Calculated properties

With PBEsol+SOC, we obtain for Hf2VIn (P4/mmm) a calculated band gap of 0.0 eV.
Calculations on YScCu2O2Se2 (P4mm) with r2SCAN yield a CBM effective mass of 2.04 m_e.
Calculations on SrAgTeCl (P4/nmm) with PBEsol yield a CBM effective mass of 0.21 m_e.
With B1WC, we obtain for RbLiCrO4 (P63) a cell volume per atom of 16 Å3/atom. Measurements on RbLiCrO4 (P63) find a volume of 16.89 Å³/atom (diffraction).
Calculations on In2Al4PSb5 (Cm) ((001) plane strained biaxially by -3.6%) with PBEsol yield a cell volume per atom of 28 Å3/atom.
Calculations on NiAgB2F8 (P-3m1) with r2SCAN yield a length of lattice vector a of 5.135 Å, a cell length c of 7.003 Å, a D_calc of 3.532 g/cm3 and a mean NN distance of 1.571 Å.
With r2SCAN, we obtain for Pt7Pd (Fm-3m) ((001) plane strained biaxially by +0.75%) a D_calc of 19.93 g/cm3, a mean NN distance of 2.780 Å, a shortest Pt–X distance (X in the first shell) of 2.780 Å, a maximum first-shell Pt–neighbour separation r_max of 2.805 Å and a (001) out-of-plane strain of -1.067 %.
Calculations on HgZn5STe3Se2 (Pm) with HSE06 yield an E_f of -0.6 eV/atom.
With rSCAN, we obtain for Sr3Al3Si2SbO14 (P321) ((0001) plane strained biaxially by -1.5%) a calculated band gap of 4.9 eV.
With SevenNet-0 (machine-learned potential), we obtain for Y2Cu2Al (Cmmm) a lowest optical phonon frequency at Γ (imaginary shown as negative) of 85.91 cm⁻¹.
Calculations on Ti4TaCrB4 (P3m1) with HSE06 (remark: doubtful) yield a cell volume per atom of 14 Å3/atom.
With MS1, we obtain for C4H6I2N2Zn (Cmcm) (at 2 GPa) (remark: doubtful) a CBM effective mass of 2.08 m_e.